First-principles data

According to LDA (VWN), Zn3CoN (P4/mmm) (+2% uniaxial strain along [001]) has a magnetization M of 0.11 μB per atom.

At the MS1 level, LaMnFeGe2 (I-4m2) (on the lattice of LaMnFeSi2) (remark: doubtful: a control may not isolate what it is meant to, or may not be quite as described) shows a magnetization M of 1.16 μB per atom.

At the PBEsol+SOC level, MgVFe4 (No. 216) (remark: doubtful) shows a magnetization M of 1.00 μB per atom.

According to DFT (r2SCAN), NiSiP (F-43m) (on the lattice of NiAlP) has a magnetization M of 0.00 μB per atom.

According to DFT-LDA, D022 VPt3 (No. 139) (+3% equibiaxial strain in (100), other strain components zero) has a magnetization M of 0.12 μB per atom. In the lab, unstrained VPt3 (I4/mmm) shows a saturation moment per atom of 0.025 μB (4.2 K, high-field magnetization to 150 kOe).

At the HSEsol level, TbRu2B2 (No. 139) (under uniaxial strain of -0.5% in the [110] direction) shows a magnetization M of 1.22 μB per atom.

At the DFT (r2SCAN) level, Co4Al2InGe (Pmmm) shows a magnetization M of 0.28 μB per atom.

According to AM05, MnCu2Al (Fm-3m) (on the lattice of MnNi2Al) has a magnetization M of 0.84 μB per atom. Experiment gives unstrained MnCu2Al (L21, Fm-3m) a saturation moment per atom of 1.03 μB (spontaneous magnetisation at 4.2 or 5 K).

At the r2SCAN+D3(BJ) level, Ti2CuAl3 (R-3m) (+1.5% biaxial strain in the (11-20) plane) shows a magnetization M of 0.31 μB per atom.

According to DFT (PBEsol), Cu2Al3GaO8 (No. 166) has a magnetization M of 0.14 μB per atom.

At the DFT (PBEsol) level, Mg3NiO4 (No. 221) shows a magnetization M of 0.00 μB per atom.

According to PBEsol+SOC, Sr2CuPdCl8 (No. 69) (remark: not the ground state) has a magnetization M of 0.08 μB per atom.

According to DFT-LDA, CrMn2Pt (P4/mmm) (remark: doubtful) has a magnetization M of 0.36 μB per atom.

At the MVS level, ZrTiFeAl3 (R3m) shows a magnetization M of 0.66 μB per atom.

According to optB86b-vdW, Mn2RuSi (Pmmm) (remark: doubtful) has a magnetization M of 0.50 μB per atom.

At the HISS level, YCuMnGe2 (No. 119) (under uniaxial strain of -1.5% in the [110] direction) shows a magnetization M of 0.81 μB per atom.

At the DFT-LDA level, NaMoCl6 (No. 148) (+3% axial strain along [0001] at fixed cross-section) shows a magnetization M of 0.12 μB per atom.

At the DFT (r2SCAN) level, MnFeNiGa (No. 216) (at 2.5 gigapascals) shows a magnetization M of 1.03 μB per atom. In experiments on MnFeNiGa (F-43m) at ambient pressure, the saturation moment per atom is 0.8625 μB (5 K, SQUID magnetometry).

According to rSCAN, CrTiCN (R3m) (at 7.5 GPa) has a magnetization M of 0.62 μB per atom.

According to SCAN+rVV10, AgCuF6 (P312) has a magnetization M of 0.00 μB per atom.

At the DFT-LDA level, MnZn3Te4 (No. 111) shows a magnetization M of 0.00 μB per atom.

According to hybrid DFT (HSE06), Fe3RuPt4 (No. 139) (remark: not the ground state) has a magnetization M of 1.59 μB per atom.

At the DFT-LDA level, MnNi7 (No. 225) shows a magnetization M of 0.93 μB per atom.

According to AM05, Ti2CrN (No. 164) (lattice parameters set to Hf2CrN values) has a magnetization M of 0.00 μB per atom.